{"formula": "Ti₃NbC₄", "sg": "P4̄3m, #215", "case": "[110] axis strained uniaxially by -2%", "xc": "GFN1-xTB (tight binding)", "volume per atom [A^3/atom]": 11.9}
{"formula": "LaIrSi3", "sg": "I4mm", "case": "-2% biaxial strain in the (001) plane", "xc": "r2SCAN", "volume per atom [A^3/atom]": 17.7, "measured": "unstrained LaIrSi3 (I4mm): volume 17.99 Å³/atom (diffraction)"}
{"formula": "SD-Li₂PNO₂", "xc": "revPBE+D3(BJ)", "volume per atom [A^3/atom]": 9.4}
{"formula": "Al3AsSb2", "sg": "P3m1", "case": "+1.5% biaxial strain in the (11-20) plane", "xc": "PBE", "volume per atom [A^3/atom]": 28.6}